Computed values

1. Mo4AlS8 (F-43m), +0.75% biaxial strain in the (001) plane: LDA magnetic moment 0.00 μB per atom
2. Ba₂FeNbO₆ (Amm2), spins alternating (100) planes: PBE magnetic moment 0.00 μB per atom
3. Li₂CoCl₄ (Cmmm): PBEsol+U magnetic moment 0.43 μB per atom [lab value: saturation moment per atom 0.34 μB (powder, in a saturating field, 2.5 K, SQUID magnetisation at 70 kOe)]
4. HfCo (Pm-3m), on the lattice of TiCo: PBEsol magnetic moment 0.00 μB per atom
5. Ta₄Cr₂N₃ (C2/m): r2SCAN magnetic moment 0.39 μB per atom
6. Mn2Co2N (P4/mmm), +2% biaxial strain in the (110) plane, other dimensions held: AM05 magnetic moment 1.40 μB per atom
7. BiRuO₃ (Pm-3m): PBEsol+U magnetic moment 0.19 μB per atom
8. PdCo2 (Immm): vdW-DF2 (remark: doubtful: it relaxed to a cell whose proportions differ from the given one's by over 8%) magnetic moment 1.32 μB per atom